DFT results

- TiMo3Te8 in P-6m2: DFT-LDA E_form -0.31 eV/atom
- ZrTiSr₂O₆ in P4/mmm, #123, on the lattice of Ca2TiZrO6: DFT (PBEsol) average electron effective mass 0.57 m0
- YCo4B in P6/mmm, no spin: DFT (PBE) average DOS within approximately ±0.4 eV of the Fermi level 1.488 states/eV per atom, total energy with respect to the ferromagnetically initialised solution 61.46 meV per Co atom
- MgZnSiO4 in I212121: DFT (PBEsol) E_form -2.49 eV/atom
- Al₇Co in Pmmm, #47: MEAM (force field) volume 15.2 Å^3/atom
- PtSe2, sheet: DFT (PBEsol) (remark: without LO-TO splitting) maximum zone-center phonon frequency (no LO-TO splitting) 230 cm^-1
- Ga₃InSe₂S₂ in P3m1, #156, at 3 GPa: PBE+D4 average electron effective mass 0.13 m0
- wurtzite cadmium(II) telluride in P6₃mc, #186: DFT (PBE) calculated direct band gap 0.611 eV; vs expt.: CdTe (P63mc): band gap = 1.47 eV (film, UV-Vis absorption)